{"compound": "Cu6Sn5", "space_group": "C2/c", "method": "rVV10", "lattice constant a [Å]": 11.222, "lattice constant b [Å]": 7.442, "lattice constant c [Å]": 10.058, "cell angle β [degrees]": 98.58, "experiment": "a = 11.022, b = 7.282, c = 9.827 Å (on the paper's own axes)"}
{"compound": "cubic GeTe", "space_group": "Fm-3m", "method": "r2SCAN+D3", "lattice constant a [Å]": 5.938, "experiment": "a = 6 Å (cubic rock-salt)"}
{"compound": "InO3Tb", "space_group": "P63cm", "method": "SCAN", "lattice constant a [Å]": 6.289, "lattice constant c [Å]": 12.245, "experiment": "a = 6.319, c = 12.295 Å (hexagonal YMnO3 type)"}
{"compound": "A15 V3Si", "space_group": "Pm-3n", "method": "DFT (LDA)", "lattice constant a [Å]": 4.606, "experiment": "a = 4.724 Å (A15 cubic, 300 K, powder XRD)"}
{"compound": "CdSe4SnTl2", "space_group": "I-42m", "method": "RPBE", "lattice constant a [Å]": 8.543, "lattice constant c [Å]": 7.137, "experiment": "a = 8.048, c = 6.857 Å (X-ray diffraction)"}
{"compound": "L12-ordered IrMn3", "method": "rev-vdW-DF2", "lattice constant a [Å]": 3.655, "experiment": "a = 3.78 Å (L12 (AuCu3 type))"}
{"compound": "fluorite-type F2Hg", "method": "DFT-PBE", "lattice constant a [Å]": 5.644, "experiment": "a = 5.551 Å (fluorite or antifluorite)"}
{"compound": "orthorhombic perovskite HfO3Sr", "space_group": "Pnma", "method": "SCAN", "lattice constant a [Å]": 5.778, "lattice constant b [Å]": 8.135, "lattice constant c [Å]": 5.745, "experiment": "a = 4.069 Å (perovskite, pseudocubic one-formula cell, on the paper's own axes)"}
{"compound": "m-GaTe", "method": "HSEsol", "lattice constant a [Å]": 17.604, "lattice constant b [Å]": 4.059, "lattice constant c [Å]": 10.525, "cell angle β [degrees]": 105.48, "experiment": "a = 17.404, b = 4.077, c = 10.456 Å (on the paper's own axes)"}
{"compound": "α′-Ga2S3", "space_group": "Cc", "method": "BEEF-vdW", "lattice constant a [Å]": 11.473, "lattice constant b [Å]": 6.570, "lattice constant c [Å]": 7.168, "cell angle β [degrees]": 121.04, "experiment": "a = 11.117 Å (monoclinic ordered metal-deficient zinc blende, Cc setting, powder XRD, on the paper's own axes)"}
{"compound": "KS4SiYb", "space_group": "P21", "method": "r2SCANh", "lattice constant a [Å]": 6.364, "lattice constant b [Å]": 6.589, "lattice constant c [Å]": 8.543, "cell angle β [degrees]": 107.30, "experiment": "a = 6.316, b = 6.557, c = 8.571 Å (single crystal, 298 K, single-crystal X-ray diffraction, on the paper's own axes)"}
{"compound": "Ba4B11O20F", "space_group": "Cmc21", "method": "r2SCANh", "lattice constant a [Å]": 18.805, "lattice constant b [Å]": 10.710, "lattice constant c [Å]": 8.633, "experiment": "a = 18.811, b = 10.715, c = 8.603 Å (296 K, diffraction, on the paper's own axes)"}
{"compound": "carlinite (STl2)", "method": "revTPSS", "lattice constant a [Å]": 12.228, "lattice constant c [Å]": 18.127, "experiment": "a = 12.2, c = 18.17 Å (distorted anti-CdI2 type, synthetic)"}
{"compound": "D023 HfAl3", "space_group": "I4/mmm", "method": "BEEF-vdW", "lattice constant a [Å]": 3.996, "lattice constant c [Å]": 17.163, "experiment": "a = 3.988, c = 17.14 Å (powder X-ray diffraction)"}
{"compound": "spinel Co2O4Zn", "method": "r2SCANh", "lattice constant a [Å]": 8.038, "experiment": "a = 8.11 Å (spinel structure)"}
{"compound": "B3Ca4O10Pr", "space_group": "Cm", "method": "r2SCAN0", "lattice constant a [Å]": 8.111, "lattice constant b [Å]": 15.949, "lattice constant c [Å]": 3.605, "cell angle β [degrees]": 101.44, "experiment": "a = 8.135, b = 16.067, c = 3.602 Å (295 K, powder XRD, on the paper's own axes)"}
{"compound": "AgK2S4V", "space_group": "Fddd", "method": "rev-vdW-DF2", "lattice constant a [Å]": 5.761, "lattice constant b [Å]": 12.819, "lattice constant c [Å]": 21.997, "experiment": "a = 5.807, b = 12.939, c = 22.296 Å (diffraction, on the paper's own axes)"}
{"compound": "A15 GeV3", "method": "optB86b-vdW", "lattice constant a [Å]": 4.727, "experiment": "a = 4.769 Å (beta-W type (A15), X-ray diffraction)"}
{"compound": "scheelite-type MoO4Sr", "space_group": "I41/a", "method": "r2SCANh", "lattice constant a [Å]": 5.401, "lattice constant c [Å]": 11.938, "experiment": "a = 5.36, c = 11.94 Å (scheelite)"}
{"compound": "B4Mg", "space_group": "Pnma", "method": "MS2", "lattice constant a [Å]": 5.443, "lattice constant b [Å]": 4.372, "lattice constant c [Å]": 7.404, "experiment": "a = 5.464, b = 4.428, c = 7.472 Å (diffraction, on the paper's own axes)"}
{"compound": "CuSe2Tl", "space_group": "I-42d", "method": "AM05", "lattice constant a [Å]": 5.866, "lattice constant c [Å]": 11.808, "experiment": "a = 5.83, c = 11.6 Å (chalcopyrite, 298 K)"}
{"compound": "rutile O2Ti", "method": "B3LYP", "lattice constant a [Å]": 4.621, "lattice constant c [Å]": 2.962, "experiment": "a = 4.59, c = 2.96 Å (powder, X-ray diffraction)"}
{"compound": "Fe5O12Y3 garnet", "method": "r2SCAN+D3", "lattice constant a [Å]": 12.323, "experiment": "a = 12.345 Å (garnet, X-ray diffraction)"}
{"compound": "Bi6Cu3IS10", "space_group": "Pnma", "method": "vdW-DF3-opt2", "lattice constant a [Å]": 17.447, "lattice constant b [Å]": 3.993, "lattice constant c [Å]": 27.279, "experiment": "a = 17.476, b = 4.008, c = 27.391 Å (296 K, diffraction, on the paper's own axes)"}